Compound & Symmetry & System & experiment & Method & Volume [Å³ per atom] \\
\hline
TaPb₂RuO₆ & Fm3̄m & - & - & DFT (PBE) & 13.1 \\
wurtzite InN & P63mc & at 4.5 GPa & InN (P63mc) at ambient pressure: volume 15.39 Å³/atom (diffraction) & PBE+D3 & 15.7 \\
ZnCdGe₂O₆ & R3 & - & - & SevenNet-l3i5 (machine-learned potential) & 11.1 \\
ordered Al₀.₇₅In₀.₂₅P & P4̄3m & P4̄3m-type ordering & - & MACE-MPA-0 (machine-learned potential) & 22.1 \\